Calculations on the (11-20) surface of intermetallic CoCu (P-6m2, hexagonal) (4.9 Å film) with PBEsol yield an electron work function of 4.54 eV.

Calculations on the (010) surface of titanium nickel germanide (TiNiGe) (Pnma, orthorhombic) (7.5 Å film) with PBE yield an electron work function of 4.40 eV.

Calculations on a (111) film of CoSi2 (about 12 Å thick) with PBE yield an electron work function of 5.00 eV.

Calculations on the (100) surface of intermetallic NbW (Cmmm, orthorhombic) (11.2 Å film) with WC yield an electron work function of 3.29 eV.

Experimentally, Hg (solid, R-3m) has a work function of 4.49 eV (83 to 234 K, photoelectric threshold). With HSE03, we obtain for the (11-20) surface of elemental mercury (P6₃/mmc, hexagonal) (21.1 Å film) an electron work function of 4.77 eV.

With rev-vdW-DF2, we obtain for the (110) surface of intermetallic MgAg₂Al (Fm-3m, cubic) (9.2 Å film) an electron work function of 4.53 eV.

With LDA, we obtain for the (110) surface of zirconium titanium nitride (ZrTi₂N₃) (I4/mmm, tetragonal) (4.4 Å film) an electron work function of 2.85 eV.

Calculations on the (010) surface of Nb₂AsP (Imm2, orthorhombic) (5.1 Å film) with revPBE yield an electron work function of 4.26 eV.

In experiments on HfSi2 (Cmcm), the work function is 4.51 eV (298 K). With PBE, we obtain for the (110) surface of C49 hafnium disilicide (14.3 Å film) an electron work function of 3.22 eV.

With vdW-DF-cx, we obtain for C incorporated on the N sublattice (CN) in a sheet of Y₂BNBr₂ (1 in 4) (remark: doubtful) an electron work function of 4.51 eV.

Calculations on a (001)-oriented film of intermetallic NiAl₂ (about 12 Å thick ({001} on the underlying tetragonal axes)) with PBEsol yield an electron work function of 4.13 eV.

Calculations on the (010) surface of zirconium titanium silicide (ZrTiSi₄) (Amm2, orthorhombic) (5.4 Å film) with PBE yield an electron work function of 4.45 eV.

Calculations on the (11-20) surface of NiLiOS (P3m1, trigonal) (7.5 Å film) with PBE yield an electron work function of 3.49 eV.

With rVV10, we obtain for a sheet of HfSnS2Se2 (P2/m) (2 layers) an electron work function of 5.98 eV.

With LDA, we obtain for the (100) surface of In₃P₂As (I4/mmm, tetragonal) (7.8 Å film) an electron work function of 5.02 eV.

With PBEsol, we obtain for the (010) surface of Hf₄CN (Cmmm, orthorhombic) (15.1 Å film) an electron work function of 3.45 eV.

Measurements on TaS2 (P63/mmc) find a work function of 5.6 eV. Calculations on a two-dimensional structure of 2H-tantalum(IV) sulfide (1 layer) with r2SCAN yield an electron work function of 6.04 eV.

Calculations on S substituting for P in a sheet of PbPTe3 (1 in 6) with PBEsol yield an electron work function of 4.38 eV.

With PBEsol, we obtain for O incorporated on the N sublattice (ON) in a sheet of titanium nitride iodide (1 in 8) (remark: doubtful) an electron work function of 4.74 eV.

Calculations on the (100) surface of WMo (Cmmm) (6.3 Å film) with PBE yield an electron work function of 3.99 eV.

With rev-vdW-DF2, we obtain for a two-dimensional structure of SnZrS₂Se₂ (Cm, monoclinic) (2 layers) (remark: doubtful) an electron work function of 6.22 eV.

Calculations on a neutral missing As atom (VAs) (6-fold site) in a sheet of arsenic(III) selenide (30-atom cell) with PW91 (remark: doubtful) yield an electron work function of 5.20 eV.

Calculations on the (001) surface of TiAu4 (I4/m) (7.9 Å film) with PBE yield an electron work function of 4.50 eV.

Calculations on the (001) surface of Cu2NiSn (Cmcm) (8.7 Å film) with r2SCAN yield an electron work function of 4.65 eV.